Comparing methods with experiment: volume

C22H22N4 (P-1). Experiment gives 9.10 Å³/atom (100 K, diffraction). Calculations give 8.68 Å³/atom with r2SCAN+rVV10.

Cu2CoSnS4 (I-42m). In the lab it is 19.63 Å³/atom (diffraction). Calculations give 19.66 Å³/atom with DFT (PBE), 19.39 Å³/atom with DFT (r2SCAN) and 18.58 Å³/atom with DFT (PBEsol).

Sr2Cu2TeO6Br2 (P21/c). In the lab it is 17.55 Å³/atom (291 K, diffraction). Calculations give 17.75 Å³/atom with r2SCAN+U and 17.76 Å³/atom with DFT (r2SCAN).

In2Te5(II) (C2/c). In the lab it is 35.19 Å³/atom (diffraction). Calculations give 35.8 Å³/atom with rVV10, 34.94 Å³/atom with r2SCAN+rVV10 and 35.06 Å³/atom with r2SCAN+D3(BJ).